Ba2AgBi (Fm-3m) by r2SCAN -> computed least direct gap 0.73 eV
triclinic Ir₃KTe₈ (P1̄, #2) by HSE06 -> computed least direct gap 0.75 eV
hexagonal SnGa₃LiP₄ (P6₃mc, #186) by HSE06 -> computed least direct gap 2.16 eV
hexagonal ordered MgTe₀.₅S₀.₅ (P6₃/mmc, #194) by HSE06 -> computed least direct gap 1.89 eV, computed band gap with spin-orbit coupling 1.08 eV
tetragonal GaAgS₂ by r2SCAN -> computed least direct gap 1.57 eV; vs measured: band gap = 2.75 eV (chalcopyrite)
trigonal TaMg₂LaN₄ (P3₁21, #152) by PBEsol -> computed least direct gap 2.64 eV
Sr3MgSi2O8 (C2/c) by HSE06 -> computed least direct gap 6.58 eV; vs measured: Sr3MgSi2O8 (monoclinic P21/a, P21/c): band gap = 5.96 eV (powder, diffuse reflectance spectroscopy)
trigonal BiMg₄Ba₂Sb₃ (P3̄m1, #164) by HSE06 -> computed least direct gap 1.28 eV